Calculations on LuCo2SnGe (space group No. 107) with PET-OMat-S (machine-learned potential) yield a ΔHf of -0.4 eV atom⁻¹.

Experiment gives unstrained CrSi2 (C40, P6222) an electron mass of 12 m_e (density-of-states). With rSCAN, we obtain for hexagonal chromium disilicide (uniaxial strain ε = -2.4% along [0001]) an electron band mass of 0.91 m0.

Experimentally, unstrained MoP (P-6m2) has a volume of 14.35 Å³/atom (diffraction). Calculations on molybdenum monophosphide (space group No. 194) ((10-10) biaxial strain, ε = +1.5%) with PBEsol yield a V/N of 14 Å3/atom.

With HSE06@PBE, we obtain for a sheet of GST-124 (uniaxial ΔL/L0 = +1% along the in-plane direction orthogonal to a shortest lattice vector) a calculated energy band gap of 0.6 eV.

Calculations on Zr3Si3N8 (space group No. 174) with HSE06@PBE yield a calculated energy band gap of 3.3 eV.

Calculations on bismuth orthophosphate (space group No. 63) ((010) biaxial strain, ε = +0.75%) with PET-OMat-S (machine-learned potential) yield a strain energy Es of 0.924 meV per atom and a mean biaxial stress (tension positive) of 1.406 GPa.

With PBE+D3(BJ), we obtain for Ga2PBr (space group No. 160) an electron band mass of 0.40 m0.

Calculations on monoclinic InGaO3 ((001) biaxial strain, ε = +1.6%) with LDA (remark: doubtful) yield a directional harmonic mean hole mass ⟨1/mh*⟩⁻¹ of 3.760 m0.